Sc4IrAg2Zn (space group R-3m, #166), at 12 GPa by HSE06 → calculated bandgap energy 0.0 eV
NaNbS2 (space group P-6m2, #187), -3% biaxial strain in the (0001) plane by HSE06 → calculated bandgap energy 1.1 eV
CuAu-ordered CuInS2 (space group P-4m2) by HSE06 → calculated bandgap energy 1.3 eV; vs experiment: CuInS2 (chalcopyrite, I-42d): band gap = 1.5 eV (298 K)
B20 cobalt monogermanide (space group P213, #198), -1.2% biaxial strain in the (001) plane by BLYP → calculated bandgap energy 0.0 eV; vs experiment: unstrained CoGe (P213): band gap = 0 eV (metallic, no gap)
HfPtGe (space group Pnma), on the lattice of WPtGe by optB88-vdW → calculated bandgap energy 0.0 eV
Pt7Ni (space group Fm-3m, #225), -3% uniaxial strain along [111] by HSE06 → calculated bandgap energy 0.0 eV
MgY2 (space group I4/mmm), on the lattice of MgLa2 by optB86b-vdW → calculated bandgap energy 0.0 eV
NbMo2CrN2 (space group P4mm, #99), +2% biaxial strain in the (001) plane by PBEsol+DMFT → calculated bandgap energy 0.0 eV